First-principles data

Lu2YAl3O9 (Cmmm)
functional: LDA
remark: doubtful: it includes the strain energy of another functional's geometry
formation energy per atom: -3.49 eV atom⁻¹

cubic perovskite KSnI₃, at 8 GPa
functional: LDA
remark: doubtful: the k-mesh, or the interpolation on it, may be too coarse; without LO-TO splitting
maximum zone-center phonon frequency (no LO-TO splitting): 160 cm^-1

Ba₂InBi (Amm2, orthorhombic)
functional: PBE
lattice parameter a: 4.893 Å
b: 5.321 Å
lattice parameter c: 12.98 Å
ρ: 5.880 g/cc
mean nearest-neighbour (NN) spacing: 3.431 Å
minimum first-shell distance around Bi: 3.175 Å

Rb2Ni3S4 (Fmmm), -2.25% uniaxial strain along [010]
functional: PBEsol
remark: doubtful
lattice parameter c: 13.68 Å
measured: Rb2Ni3S4 (Fmmm): a = 5.875, b = 9.926, c = 13.649 Å (powder XRD, on the paper's own axes)

PbSrHf2O6 (Amm2)
functional: PBE
remark: doubtful
m_e*: 0.90 m0

CoPt4Ni3 (P4mm)
functional: r²SCAN
remark: doubtful: it includes the strain energy of another functional's geometry
formation energy per atom: -0.07 eV atom⁻¹

K₂As₂SnS₆ (P3̄, trigonal)
functional: SevenNet-0 (machine-learned potential)
remark: doubtful
volume: 27.4 Å³ per atom
measured: volume 25.59 Å³/atom (293 K, diffraction)

WTiO₄ (I4̄m2, tetragonal), +3% biaxial strain in the (001) plane
functional: r²SCAN
calculated band gap: 0.00 eV

InAlSb₂ (I4̄2d, tetragonal), +1% biaxial strain in the (001) plane
functional: PET-MAD-S 1.6+D3(BJ) (machine-learned potential)
lowest optical-branch frequency at the BZ center (negative for an imaginary mode): 46.15 cm^-1

FePtGe₂ (P2₁, monoclinic)
functional: HSE03
highest spin moment of any atom: 2.765 Bohr magnetons

NiFe (C2/m, monoclinic), +3% uniaxial strain along [010]
functional: PBE
electronic density of states near the Fermi level (within about 0.2 eV): 0.952 states/eV per atom
average band velocity magnitude at E_F: 2.672 10⁵ m/s
spin polarization around the Fermi energy: -64.76 %
highest spin moment of any atom: 2.651 Bohr magnetons
E_strained − E_unstrained: 6.935 meV atom⁻¹
applied uniaxial stress (σ > 0 for tension): 6.069 GPa
measured: unstrained Fe0.5Ni0.5 (alloy, Fm-3m): ordered moment 2.54 μB (single crystal, for Fe, 300 K, disordered, neutron scattering)

Ag₂Nb₃S₆Te (Amm2, orthorhombic), -1.5% biaxial strain in the (001) plane
functional: r²SCAN
longest Ag–neighbour distance in the first coordination sphere: 2.507 Å
relative change in the (001) interplanar spacing: 0.949 %

TiTaSe₂Te₂ (Pm, monoclinic)
functional: r²SCAN
electronic density of states near the Fermi level (within about 0.2 eV): 0.504 states/eV per atom

CdZn₃O₄ (P3m1, trigonal), +4.5% uniaxial strain along [0001]
functional: LDA
remark: doubtful: the gap is so narrow that the bands may be crossed or inverted
calculated minimum direct energy gap: 0.137 eV
measured: CdZn3O4 (alloy, P63mc): band gap 2.46 eV (film, near-band-edge luminescence)

WMoSe₂Te₂ (P3m1, trigonal), +6.75% shear strain between [11-20] and [0001]
functional: GLLB-SC
remark: doubtful: the differences between the cells may be largely numerical noise or rounding
m_e*: 0.48 m0

Ba₂YNbO₆ (P4/mmm, tetragonal)
functional: SevenNet-l3i5 (machine-learned potential)
remark: without LO-TO splitting
maximum zone-center phonon frequency (no LO-TO splitting): 753 cm^-1
measured: Ba2YNbO6 (Fm-3m): highest zone-centre phonon 806 cm⁻¹ (powder, Raman)